Calculated properties

trigonal ordered Sn0.25Ge0.625Si0.125 (space group P3m1), under uniaxial strain of +1.5% in the [0001] direction | DFT (PBEsol) | lowest zone-centre optic mode frequency (negative when imaginary) 40.66 cm-1
orthorhombic Ti4Pt4Pb3Si (space group Pmm2) | DFT (PBEsol) | formation enthalpy -0.62 eV per atom
Zr4AuAlN2 (space group P-6m2) | hybrid DFT (HSE06) | formation enthalpy -1.18 eV per atom
rhombohedral ordered Ta0.6Nb0.4 (space group R-3m), at the lattice parameters of Ta3Mo2 | DFT (PBEsol) | N(E) within ~0.2 eV of EF 1.243 states/eV per atom
tetragonal NiGe (nickel monogermanide) (space group P4/nmm), (110) in-plane biaxial strain of -4.5% | PET-MAD-S 1.6 (machine-learned potential) | average volume per atom 12.3 Å3/atom; vs lab value: unstrained NiGe (Pnma): volume 13.40 Å³/atom (diffraction)
orthorhombic BaSrPdAg (space group Amm2) | PET-OMat-S (machine-learned potential) | bulk modulus B0 27 GPa
rhombohedral Zn3Mg2STe4 (space group R3m) | DFT (PBEsol) | calculated minimum direct energy gap 0.410 eV
hexagonal Ti4CuInC2 (space group P-6m2) | SCAN | calculated band gap 0.00 eV
HfSn2S4Se2 (space group Cm), +2.4% biaxial strain in the (001) plane | PET-OMAD-S+D3(BJ) (machine-learned potential) | E_strained − E_unstrained 10.20 meV atom⁻¹ | average in-plane stress (tensile positive) 2.980 GPa
monoclinic K2NaInI4 (space group P2/m) | DFT (PBEsol) | static dielectric constant 8.9
KBiF4 (space group I41/amd) | SevenNet-l3i5 (machine-learned potential) | elastic stiffness c44 22.27 GPa | Hill-averaged Poisson ratio 0.321 | longitudinal wave velocity of the polycrystalline aggregate 4.021 km s⁻¹ | polycrystalline shear wave velocity 2.065 km s⁻¹ | Debye temperature from elastic wave velocities 269.4 K
tetragonal CuAg2In (space group I4/mmm) | DFT (PBEsol) | N(E) within ~0.2 eV of EF 0.299 states/eV per atom | average Fermi velocity 11.81 10⁵ m/s
rhombohedral BaPbF6 (barium hexafluoroplumbate(IV)) (space group R-3) | BLYP | electron band mass 0.78 m0
triclinic Ta3NbAs4O4 (space group P1) | MACE-MPA-0 (machine-learned potential) | formation enthalpy -1.35 eV per atom
orthorhombic ordered Si0.5Ge0.5 (space group Fmmm), under 2 GPa | DFT (PBEsol) | lowest zone-centre optic mode frequency (negative when imaginary) 96.87 cm-1
NiGa2S4 (space group C2/m) | HSE12 | maximum spin magnetic moment on a single atom 1.574 μB
chi-WCo3, under biaxial strain of +3% in the (10-10) plane, other dimensions fixed | CHGNet 0.3.0 (machine-learned potential) | lowest zone-centre optic mode frequency (negative when imaginary) 59.87 cm-1
monoclinic Ag2ScPd2 (space group C2/m) | DFT (r2SCAN) | N(E) within ~0.2 eV of EF 0.452 states/eV per atom
cubic ordered CdTe0.25S0.75 (space group P-43m) | hybrid DFT (HSE06) | calculated band gap 1.64 eV
hexagonal V4ZnC2P (space group P-6m2) | r2SCAN+D3(BJ)-ATM | formation enthalpy -0.64 eV per atom
tetragonal LaIrSi (space group P4/nmm) | BEEF-vdW | formation enthalpy -0.92 eV per atom
rhombohedral Cd2Ni3Si (space group R-3m), at the lattice parameters of Mg2Ni3Si | DFT (r2SCAN) | calculated band gap 0.00 eV
tetragonal Zr2Si3C4Ge (space group I-4m2) | revTPSS | N(E) within ~0.2 eV of EF 0.158 states/eV per atom
orthorhombic Al3NP2 (space group Imm2), under 5 GPa | DFT (r2SCAN) | average volume per atom 15.8 Å3/atom
La3Au3SbP2H3 (space group R3), on the lattice of La3Au3SbAs2H3 | PET-OMAD-S (machine-learned potential) | lowest zone-centre optic mode frequency (negative when imaginary) 54.14 cm-1
orthorhombic BaCuAs2 (space group Cmcm) | DFT (PBEsol) (remark: without LO-TO splitting) | top zone-centre optical mode 201 cm-1
rhombohedral HgMn3S2Te2 (space group R3m) | r2SCAN+rVV10 (remark: not the ground state) | formation enthalpy -0.64 eV per atom
wurtzite-kesterite AZTS | BEEF-vdW | formation enthalpy -0.45 eV per atom
cubic MgS (magnesium monosulfide) (space group F-43m) | hybrid DFT (HSE06) | calculated band gap 4.56 eV
orthorhombic CrAg5 (space group Cmmm) | PET-OMat-S (machine-learned potential) | formation enthalpy 0.17 eV per atom
orthorhombic LiInSi2O6 (space group C222) | MACE-MPA-0+D3(BJ) (machine-learned potential) | formation enthalpy -2.54 eV per atom
zinc-blende aluminium arsenide, under 1.5 GPa | PBE0@PBE | calculated minimum direct energy gap 3.614 eV; vs lab value: AlAs (F-43m) at ambient pressure: smallest direct gap 3.13 eV